Formula; Symmetry; System; Functional; Remark; Result; observed
Cr3Mo5; Im-3m; -; TM; -; calculated electronic band gap 0.00 eV; -
VW; Pm-3m; -; DFT-PBEsol; -; "vL (polycrystal) 5.130 km s⁻¹; aggregate shear-wave velocity VS 2.291 km s⁻¹; elastic-constant Debye temperature TD 317.9 K"; -
CrB-type BV; Cmcm; under uniaxial strain of -1.5% in the [100] direction; SCAN+rVV10; -; volume 8.8 Å3/atom; unstrained BV (Cmcm): volume = 9.16 Å³/atom (295 K, diffraction)
AgAlS2; Amm2; in the AgAlSe2 lattice; DFT-PBEsol; doubtful: a control may not isolate what it is meant to, or may not be quite as described; "optical reflectivity at a wavelength of 589 nm 20.62 %; n at 589 nm 2.587; extinction coefficient at 589 nm 0.411; n at 193 nm 2.109; extinction coefficient at 193 nm 1.679"; unstrained AgAlS2 (chalcopyrite, I-42d): refractive index = 2.3
PdY3Zn2; P4/mmm; -; r²SCAN+rVV10; -; calculated electronic band gap 0.00 eV; -
Br3Cl4Cs4Ge2I; Amm2; -; DFT-r2SCAN; -; me* 0.28 mₑ; -
Na3P; Pm-3m; -; HISS; -; "elastic tensor component C44 2.75 GPa; Voigt-Reuss-Hill Poisson ratio ν_VRH 0.291; vL (polycrystal) 4.893 km s⁻¹; aggregate shear-wave velocity VS 2.656 km s⁻¹; elastic-constant Debye temperature TD 255.6 K"; -
BeCu2GeS4; I-4; -1.5% biaxial strain in the (001) plane; HSE12s; -; calculated electronic band gap 2.65 eV; -
BiGa2Sb; P-4m2; 33% unlike-species pairs, P-4m2 ordering; DFT-PBEsol; -; ΔE relative to the P-4m2 ordered structure (17% unlike pairs) 0.644 meV/atom; -
Co3RuY2; R-3m; -; DFT (LDA); -; "DOS within ~0.2 eV of EF 1.222 states/eV per atom; largest single-site spin moment (m_max) 0.000 μB; spin polarization ratio near the Fermi energy -13.75 %"; -
α-Ti; P63/mmc; -; GFN1-xTB (tight binding); -; volume 18.3 Å3/atom; volume = 17.64 Å³/atom (diffraction)
TaSTe; F-43m; -; DFT-r2SCAN; -; "mass density 7.611 g cm⁻³; average nearest-neighbour interatomic distance 2.585 Å; lattice parameter along the a axis 10.59 Å; mean bond length between the Ta site and its 3 nearest neighbours 2.419 Å"; -
AuBr3FeI; P1; -; r²SCANh; -; calculated electronic band gap 1.62 eV; -
Al2C2Cr3Ta; P3m1; -; AM05; -; DOS within ~0.2 eV of EF 0.736 states/eV per atom; -
Ga2Ge2Te5; P-3m1; (0001) biaxial strain, ε = -1%; r²SCAN+rVV10; doubtful; strain energy 1.785 meV/atom; -
LaCuO3; R-3c; -; AM05; -; heat of formation -2.06 eV atom⁻¹; -